Sc2V3F15 [Pmm2] was studied in r²SCAN+U, where its energy of formation equals -3.60 eV/atom.

In the lab, KNiF3 (Pm-3m) shows a band gap of 6.2 eV (cubic perovskite, approximate value). Within r2SCAN meta-GGA, perovskite potassium nickel trifluoride is found to have a calculated band gap of 3.24 eV.

GdPa2Sb3 [P63/mmc] was studied in DFT (PBE), where its density equals 9.00 g/cm³, its energy above competing phases equals 109 meV/atom, its cohesive energy equals 4.91 eV/atom and its states at Fermi level equals 2.13 per eV per atom.

Within HSE06 hybrid DFT, lead mercury fluoride (PbHgF4) [Fddd, no. 70] is found to have a calculated band gap of 3.99 eV.

hafnium tantalum iron antimonide (Hf2TaFe3Sb3) [Imm2, no. 44] was studied in DFT (PBE), where its volume equals 18.6 Å³/atom.

Within r2SCAN meta-GGA, FeCoIr2 intermetallic [P4/mmm, no. 123] is found to have a density of 15.85 g/cm³, an energy above competing phases of 79 meV/atom, a cohesive energy of 5.95 eV/atom and a states at Fermi level of 0.60 per eV per atom.

In the lab, FeF3 (D0_12, R-3c) shows a density of 3.52 g/cm³. iron(III) fluoride [Cmcm, no. 63] was studied in r²SCAN+U, where its density equals 3.47 g/cm³.

Within r²SCAN+rVV10, Br2 N2 Se2 Zr3 [C2/m, no. 12] is found to have a density of 4.77 g/cm³, an energy above competing phases of 269 meV/atom and a cohesive energy of 5.54 eV/atom.

Within r²SCAN+U, Ni2PdF6 [P42/mnm] is found to have a largest altermagnetic splitting of 0.21 eV, a mean altermagnetic splitting of 0.047 eV and a lead of the best altermagnetic order over the best other of 8.0 meV per magnetic atom.

Within r²SCAN+U, Co1 F1 O4 S1 [C2/c, no. 15] is found to have a density of 3.44 g/cm³ and an energy above competing phases of 32 meV/atom.

Mg2Co3Ni intermetallic [P63/mmc, no. 194] was studied in r2SCAN meta-GGA, where its net moment equals 0.84 μB/atom.

Measurements on NaSn (I41/acd) find a formation enthalpy of -45.9 kJ/mol (at 298 K). Within r2SCAN meta-GGA, NaSn intermetallic [I41/amd, no. 141] is found to have an energy of formation of -0.17 eV/atom.

calcium yttrium oxide (CaY2O4) [Cmcm, no. 63] was studied in HSE06 hybrid DFT, where its calculated band gap equals 4.72 eV.

Within r2SCAN meta-GGA, palmierite-type strontium orthovanadate is found to have a density of 4.48 g/cm³, an energy above competing phases of -101 meV/atom and a cohesive energy of 6.01 eV/atom.

In the lab, Sr(OH)2(H2O) (Pmc21) shows a formation enthalpy of -302.3 kcal/mol (298 K). Within DFT-LDA, Sr(OH)2·H2O [Pm, no. 6] (compare: structure) is found to have a volume in LDA of 8.73 Å³ per atom and a formation energy in LDA of -1.795 eV per atom.

shandite-type Ni3Sn2S2 [R-3m] was studied in r2SCAN meta-GGA, where its energy of formation equals -0.39 eV/atom.

thallium copper tin sulfide (Tl2Cu2SnS4) [Ibam, no. 72] (compare: mixture) was studied in LDA against the same mixture, where its energy in LDA above the mixture of its competing phases equals 46 meV per atom.

Within r²SCAN+U, cobalt scandium fluoride (Co3Sc2F15) [Pmm2, no. 25] is found to have a volume of 15.3 Å³/atom.

When KBiS2 (R-3m) is measured, the volume is 27.18 Å³/atom (293 K, diffraction). Within HSEsol, beta-potassium bismuth sulfide is found to have a volume of 26.3 Å³/atom.

Within r2SCAN meta-GGA, NaRu2P2 [I4/mmm] is found to have a shear modulus of 65 GPa and a Young's modulus of 160 GPa.

Measurements on Ba1 Ge1 Li2 Se4 (tetragonal, I-42m) find a density of 4.431 g/cm³ (calculated from X-ray cell). Ba1 Ge1 Li2 Se4 [I-42m, no. 121] (spin-unpolarized) was studied in DFT (PBE), where its density equals 4.26 g/cm³ and its cohesive energy equals 3.58 eV/atom.

MnGa2 intermetallic [P4/mmm, no. 123] was studied in r2SCAN meta-GGA, where its bulk modulus equals 77 GPa.

Experimentally, NaSbO3 (brizziite, R-3) has a density of 4.95 g/cm³ (calculated from X-ray cell). NaSbO3 [Fddd] was studied in r2SCAN meta-GGA, where its density equals 4.90 g/cm³, its energy above competing phases equals 58 meV/atom and its cohesive energy equals 4.16 eV/atom.

Cs1 H1 S2 V2 [P-3m1, no. 164] was studied in r²SCAN+rVV10, where its calculated least direct gap equals 1.06 eV.

potassium chromium selenide (KCrSe2) [R3m, no. 160] was studied in r2SCAN meta-GGA, where its density equals 4.38 g/cm³, its energy above competing phases equals 7 meV/atom and its cohesive energy equals 3.47 eV/atom.

rubidium magnesium manganese arsenide (RbMg2Mn2As3) [P4mm, no. 99] was studied in r²SCAN+rVV10, where its calculated band gap equals 0.86 eV.

mercury phosphide (HgP2) [P-3m1, no. 164] was studied in HSE06 hybrid DFT, where its calculated band gap equals 0.17 eV.

Within r2SCAN meta-GGA, AgBSe2 [I-42d] is found to have a density of 6.01 g/cm³, an energy above competing phases of 54 meV/atom and a cohesive energy of 3.66 eV/atom.

Experimentally, Na2CuP (Cmcm) has a volume of 20.05 Å³/atom (diffraction). Within r2SCAN meta-GGA, Na2CuP [Cmcm] is found to have a volume of 19.4 Å³/atom.

Within r2SCAN meta-GGA, strontium palladium oxide (Sr2PdO3) [Immm, no. 71] is found to have an energy of formation of -2.28 eV/atom.

YRh4B4 [P42/nmc] was studied in r2SCAN meta-GGA, where its energy of formation equals -0.64 eV/atom.

CaCo2BeB2 [Cmmm] was studied in r2SCAN meta-GGA, where its net moment equals 0.00 μB/atom.